Calculated properties

Compound & Space group & System & Functional & Remark & Result & experimental value \\
\hline
tetragonal YCr2Si2 & I4/mmm & under biaxial strain of +1% in the (001) plane & TM & - & electronic density of states near the Fermi level (within about 0.2 eV) 0.463 states/eV per atom; maximum site-projected spin moment 2.328 μB; strain-induced change in total energy 2.320 meV/atom; mean in-plane normal stress in the tension-positive convention 2.228 GPa & - \\
tetragonal Na3WO4 & I-42m & - & LDA+U & - & electronic density of states near the Fermi level (within about 0.2 eV) 0.415 states/eV per atom & - \\
monoclinic Nb2TaSiGe5 & C2 & under biaxial strain of +2.4% in the (001) plane & r2SCAN & - & electronic density of states near the Fermi level (within about 0.2 eV) 0.358 states/eV per atom; strain-induced change in total energy 18.81 meV/atom; mean in-plane normal stress in the tension-positive convention 7.523 GPa & - \\
trigonal CoPt & P-3m1 & in the CoNi lattice & r2SCAN & - & electronic density of states near the Fermi level (within about 0.2 eV) 0.504 states/eV per atom; mean Fermi velocity ⟨v_F⟩ 6.476 10⁵ m/s; spin polarisation near the Fermi level -43.86 %; maximum site-projected spin moment 1.837 μB & CoPt (P4/mmm): ordered moment 1.7 μB (for Co, on a powder) \\
TaPt3 & I4/mmm & - & AM05 & - & electronic density of states near the Fermi level (within about 0.2 eV) 0.342 states/eV per atom & - \\
orthorhombic Ti2WRu3Si3 & Amm2 & in the Zr2WRu3Si3 lattice & OFR2 & - & electronic density of states near the Fermi level (within about 0.2 eV) 0.705 states/eV per atom & - \\
tetragonal Mn2CuGa & P4/mmm & - & PBEsol & - & electronic density of states near the Fermi level (within about 0.2 eV) 0.846 states/eV per atom; mean Fermi velocity ⟨v_F⟩ 2.873 10⁵ m/s; spin polarisation near the Fermi level -36.30 %; maximum site-projected spin moment 2.720 μB; E_MAE (easy axis > 0) 0.146 meV/atom; MAE density (easy axis if positive) 1.891 MJ/m³ & - \\
orthorhombic Y2NiZn3 & Pmm2 & - & optB88-vdW & - & electronic density of states near the Fermi level (within about 0.2 eV) 0.804 states/eV per atom & - \\
monoclinic AgCu4NiSn2 & Pm & - & r2SCAN+rVV10 & - & electronic density of states near the Fermi level (within about 0.2 eV) 0.367 states/eV per atom & - \\
monoclinic FeCo3Au3 & Cm & - & PBEsol & - & electronic density of states near the Fermi level (within about 0.2 eV) 0.834 states/eV per atom; spin polarisation near the Fermi level -60.69 %; maximum site-projected spin moment 2.736 μB & - \\
hexagonal SrAg3Al2 & P6/mmm & -1.5% axial strain in the [0001] direction & HSE06 & - & electronic density of states near the Fermi level (within about 0.2 eV) 0.357 states/eV per atom; applied uniaxial stress (σ > 0 for tension) -1.682 GPa & - \\
rhombohedral Fe2Te3 & R-3 & - & MS-B86bl & - & electronic density of states near the Fermi level (within about 0.2 eV) 0.713 states/eV per atom; spin polarisation near the Fermi level -12.01 %; maximum site-projected spin moment 2.539 μB & - \\
Mg2PtPd3 & Cmmm & - & HSE12s & - & electronic density of states near the Fermi level (within about 0.2 eV) 0.282 states/eV per atom & - \\
monoclinic Au3AgSn3 & Cm & in the Ni3AgSn3 lattice & AM05 & - & electronic density of states near the Fermi level (within about 0.2 eV) 0.279 states/eV per atom & - \\
rambergite (MnS) & - & under 2 GPa pressure & PBEsol & not the ground state & electronic density of states near the Fermi level (within about 0.2 eV) 0.608 states/eV per atom; mean Fermi velocity ⟨v_F⟩ 2.135 10⁵ m/s; spin polarisation near the Fermi level -42.80 %; maximum site-projected spin moment 4.189 μB; E_MAE (easy axis > 0) -0.011 meV/atom; MAE density (easy axis if positive) -0.083 MJ/m³ & MnS (wurtzite, P63mc) at ambient pressure: ordered moment 5 μB (for Mn) \\
rhombohedral Sc2Au2Cd3 & R-3m & - & MS-B86bl & - & electronic density of states near the Fermi level (within about 0.2 eV) 0.416 states/eV per atom & - \\
tetragonal CuSnSb2 & I-42d & under biaxial strain of -0.75% in the (001) plane & HSE06 & - & electronic density of states near the Fermi level (within about 0.2 eV) 0.457 states/eV per atom & - \\
CaWMnP2 & I-4m2 & - & LDA & - & electronic density of states near the Fermi level (within about 0.2 eV) 0.730 states/eV per atom; spin polarisation near the Fermi level -4.92 %; maximum site-projected spin moment 1.977 μB & - \\
Ca2PdAu3In2 & P3m1 & +2% biaxial strain in the (0001) plane & HSE06 & - & electronic density of states near the Fermi level (within about 0.2 eV) 0.355 states/eV per atom & - \\
tetragonal Ba2CoPtN & P4/mmm & in the Ca2CoPtN lattice & r2SCAN & - & electronic density of states near the Fermi level (within about 0.2 eV) 0.261 states/eV per atom; spin polarisation near the Fermi level -1.72 %; modulus of rigidity (Hill average) 41.40 GPa; Young's modulus (Voigt–Reuss–Hill average) 116.2 GPa; stiffness matrix element C11 346.9 GPa; stiffness matrix element C12 103.9 GPa & - \\
tetragonal SnGeAs2 & I-42d & - & r2SCAN & doubtful: it relaxed to a cell whose proportions differ from the given one's by over 8% & electronic density of states near the Fermi level (within about 0.2 eV) 0.271 states/eV per atom & - \\
hexagonal YNi2Ga & P63/mmc & under biaxial strain of -4.5% in the (0001) plane & HSE06 & - & electronic density of states near the Fermi level (within about 0.2 eV) 0.454 states/eV per atom & - \\
A15 Mo3Si & Pm-3n & -4.5% uniaxial strain along [001] & WC & doubtful & electronic density of states near the Fermi level (within about 0.2 eV) 0.501 states/eV per atom & - \\
cubic CrCo2Ge & Fm-3m & - & r2SCAN & - & electronic density of states near the Fermi level (within about 0.2 eV) 0.479 states/eV per atom; mean Fermi velocity ⟨v_F⟩ 2.784 10⁵ m/s; spin polarisation near the Fermi level 94.44 %; maximum site-projected spin moment 2.306 μB & - \\
rhombohedral Ca2Cu3Ga & R-3m & - & r2SCAN+rVV10 & - & electronic density of states near the Fermi level (within about 0.2 eV) 0.510 states/eV per atom & - \\
monoclinic Pb2Sn2AsSb3 & C2/m & - & vdW-DF2 & - & electronic density of states near the Fermi level (within about 0.2 eV) 0.797 states/eV per atom & - \\
orthorhombic MnPt7 & Cmmm & under biaxial strain of +1.5% in the (001) plane & vdW-DF2 & - & electronic density of states near the Fermi level (within about 0.2 eV) 1.160 states/eV per atom; spin polarisation near the Fermi level 17.70 %; maximum site-projected spin moment 3.837 μB & - \\
hexagonal LaCo & P63/mmc & under biaxial strain of -0.5% in the (0001) plane & LDA & - & electronic density of states near the Fermi level (within about 0.2 eV) 0.778 states/eV per atom; mean Fermi velocity ⟨v_F⟩ 3.400 10⁵ m/s; spin polarisation near the Fermi level -11.16 %; maximum site-projected spin moment 0.571 μB; strain-induced change in total energy -13.28 meV/atom; mean in-plane normal stress in the tension-positive convention -0.578 GPa & - \\
orthorhombic Pt5Cu3 & Cmmm & - & HSE12s & - & electronic density of states near the Fermi level (within about 0.2 eV) 0.575 states/eV per atom; modulus of rigidity (Hill average) 60.59 GPa; Young's modulus (Voigt–Reuss–Hill average) 165.7 GPa; Poisson's ratio (Hill) 0.367; polycrystalline longitudinal elastic wave velocity v_l 4.091 km s⁻¹; polycrystalline transverse sound velocity 1.875 km s⁻¹ & - \\
tetragonal Zr2RuGe2 & P4/mbm & -1% axial strain in the [110] direction & HSEsol & - & electronic density of states near the Fermi level (within about 0.2 eV) 0.224 states/eV per atom; strain-induced change in total energy 1.647 meV/atom; applied uniaxial stress (σ > 0 for tension) -3.096 GPa & - \\
cubic Zn4N & Pm-3m & - & r2SCAN+SOC & - & electronic density of states near the Fermi level (within about 0.2 eV) 0.296 states/eV per atom & - \\
monoclinic Au7Cu2 & C2/m & - & WC & - & electronic density of states near the Fermi level (within about 0.2 eV) 0.293 states/eV per atom & - \\